{"compound": "Sn₂AuNi₂", "space_group": "#156", "system": "pressurized to 3 GPa", "method": "HSE06 hybrid DFT", "volume [Å³/atom]": 16}
{"compound": "rock-salt SnSe", "space_group": "Fm-3m", "method": "DFT-LDA", "volume [Å³/atom]": 26, "lab value": "volume = 27.27 Å³/atom (diffraction)"}
{"compound": "SrPdIrGe2", "space_group": "I-4m2", "method": "r2SCAN meta-GGA", "volume [Å³/atom]": 20}
{"compound": "SrGeAs₂O₈", "space_group": "#12", "method": "r2SCAN meta-GGA", "volume [Å³/atom]": 13}
{"compound": "PdLaGe₂Si", "space_group": "#107", "method": "optB88-vdW", "volume [Å³/atom]": 20}
{"compound": "ordered Mg₀.₂₅Cd₀.₇₅Te", "space_group": "#156", "method": "PET-OMAD-S+D3(BJ) (machine-learned potential)", "volume [Å³/atom]": 33}
{"compound": "ZnMg₅", "space_group": "#187", "method": "r2SCAN meta-GGA", "volume [Å³/atom]": 21}
{"compound": "Sb₂S₂Se", "space_group": "#166", "system": "(0001) in-plane biaxial strain of -2.25%", "method": "rVV10", "volume [Å³/atom]": 26}
{"compound": "AlYCd", "space_group": "#194", "method": "OFR2", "volume [Å³/atom]": 22}
{"compound": "ordered Zr₀.₅Ti₀.₅SeTe", "space_group": "#156", "system": "uniaxial strain ε = +0.5% along [11-20]", "method": "HSE06+D3(BJ)", "volume [Å³/atom]": 24}
{"compound": "Y₃SbBi₂", "space_group": "#164", "method": "r2SCAN meta-GGA", "volume [Å³/atom]": 31}
{"compound": "AlGa₅P₂As₄", "space_group": "#146", "system": "uniaxial strain ε = +2.4% along [1-100]", "method": "HSE06 hybrid DFT", "volume [Å³/atom]": 22}
{"compound": "ordered In₀.₂₅Ga₀.₇₅P₀.₇₅As₀.₂₅", "space_group": "#38", "method": "GFN1-xTB (tight binding)", "volume [Å³/atom]": 23}
{"compound": "pyrochlore Sc₂Si₂O₇", "system": "pressurized to 8 GPa", "method": "AM05", "volume [Å³/atom]": 9, "lab value": "Sc2Si2O7 (C2/m) at ambient pressure: volume = 11.47 Å³/atom (diffraction)"}
{"compound": "ordered Sc₂P₀.₅As₀.₅Bi", "space_group": "#10", "system": "pressurized to 0.5 GPa", "method": "DFT-LDA", "volume [Å³/atom]": 22}
{"compound": "ordered Rb₀.₅K₀.₅O₃", "space_group": "#12", "method": "r2SCAN meta-GGA", "volume [Å³/atom]": 17}
{"compound": "SrTe", "space_group": "#194", "system": "uniaxial strain ε = -1.2% along [11-20]", "method": "DFT (PBEsol)", "volume [Å³/atom]": 36}
{"compound": "CdNi₆Ta", "space_group": "#123", "method": "PET-OMat-S (machine-learned potential)", "volume [Å³/atom]": 13}
{"compound": "Ga₂YLaSi₂", "space_group": "#164", "method": "DFT (PBEsol)", "volume [Å³/atom]": 20}
{"compound": "CuZrHf", "space_group": "#123", "method": "r²SCAN+rVV10", "volume [Å³/atom]": 19}
{"compound": "Pt3Zn2Sb", "space_group": "P-3m1", "method": "OFR2", "volume [Å³/atom]": 16}
{"compound": "TiHfN₂S", "space_group": "#107", "method": "SCAN", "volume [Å³/atom]": 18}
{"compound": "Zn₂MgTe₃", "space_group": "#31", "method": "r2SCAN meta-GGA", "volume [Å³/atom]": 30}
{"compound": "InZr₂N MAX phase", "method": "r2SCAN meta-GGA", "volume [Å³/atom]": 17}